At the PBEsol level, CsZnAlP2 [C2/m] shows an average volume per atom of 25 Å³/atom. At the LDA level, InB3N2P2 [Pmm2] ((010) biaxial strain, ε = +1.5%) (remark: doubtful: the gap is so narrow that the bands may be crossed or inverted) shows a computed smallest valence-to-conduction band gap at the same k-point of 0.360 eV. At the GW (G₀W₀@PBE) level, ScGaAl2O6 [P-3m1] shows a computed smallest valence-to-conduction band gap at the same k-point of 5.474 eV. At the SevenNet-0 (machine-learned potential) level, NbRuMo4 [Cmmm] (remark: without LO-TO splitting) shows a maximum zone-center phonon frequency (no LO-TO splitting) of 210 cm-1. According to MS-B86bl, C10H9IN2O [P-1] (remark: doubtful) has a direction-averaged hole mass m_h (harmonic mean) of 4.415 m₀. According to PBEsol, TiMnO4 [P21/c] ((001) biaxial strain, ε = +2%) has a computed smallest valence-to-conduction band gap at the same k-point of 0.634 eV. At the r2SCAN level, NaSbTe2 [P1] (P1 ordering, 58% unlike pairs) shows a formation energy per atom of -0.5 eV/atom. According to LDA, CrPd2Ag [P4/mmm] has a net spin moment of 0.8 Bohr magnetons per atom. At the WC level, epsilon-Bi2O3 (+2% uniaxial deformation along [100], cell otherwise fixed) shows a computed E_g of 2.2 eV. As measured, Bi2O3 (phase not stated) has a band gap of 2.8 eV (n-type electrode). At the r2SCAN+D4 level, CuInSbSe4 [Imma] shows a computed E_g of 0.0 eV. According to r2SCAN, TiCu2 [Cmcm] has an average volume per atom of 13 Å³/atom. At the HSE06 level, SnGe2C4Si [Ama2] shows an energy difference ΔE with respect to the I-4 ordered configuration of 27.26 meV/atom. At the r2SCAN level, Lu3RuGa2Zn3 [P-62m] (remark: doubtful) shows a second-order elastic constant C33 of 113.6 GPa, a Poisson's ratio (Voigt–Reuss–Hill average) of 0.314, a speed of sound (shear waves, polycrystal) of 2.010 km/s and a Debye characteristic temperature from elastic data of 252.9 K. At the r2SCAN level, RuF2I2 [Cmmm] (remark: doubtful: the result may have an error that comes from the set-up or the analysis) shows a highest spin moment of any atom of 1.232 μ_B. According to PBEsol, TiCo4Ga3 [Pmmm] has an average DOS within approximately ±0.2 eV of the Fermi level of 0.495 states/eV per atom. According to r2SCAN+D3(BJ), C10H16O5 [P1] (under an applied pressure of 2 GPa) (remark: doubtful: the cell isn't fully relaxed) has an average volume per atom of 7 Å³/atom. At the MACE-MPA-0 (machine-learned potential) level, Pt2Ir3Al5 [P4/mmm] shows a formation energy per atom of -0.9 eV/atom. According to HISS, Mn2Ir2Co2GaSi [P-4m2] (+1.5% biaxial strain in the (001) plane) has a computed E_g of 0.0 eV. At the HSE06 level, Sr2ScAuO6 [Fm-3m] (under an applied pressure of 9 GPa) shows a computed E_g of 3.5 eV. At the GFN1-xTB (tight binding) level, InP shows an average volume per atom of 27 Å³/atom. Experimentally, it has a volume of 25.03 Å³/atom (diffraction). According to PET-OMAD-S (machine-learned potential), TlCuTiS3 [P21/m] has a bulk modulus B_0 of 45 GPa. At the r2SCAN level, Y2HfO5 [Cmcm] ((001) biaxial strain, ε = -1.2%) shows a direction-averaged hole mass m_h (harmonic mean) of 1.682 m₀, an E(ε) − E(0) of 4.730 meV/atom and a mean in-plane stress (negative in compression) of -3.929 GPa. At the PBEsol level, Na2ZnBr2I2 [P1] shows a bulk modulus B_0 of 7 GPa. At the r2SCAN level, ZrRu8 [I4/mmm] shows a density of 11.48 g cm⁻³, an average distance from each atom to its closest neighbor of 2.610 Å, a unit cell dimension a of 8.223 Å, a c lattice constant of 3.848 Å and a mean distance d_avg of the 12 nearest atoms from the Ru site of 2.726 Å.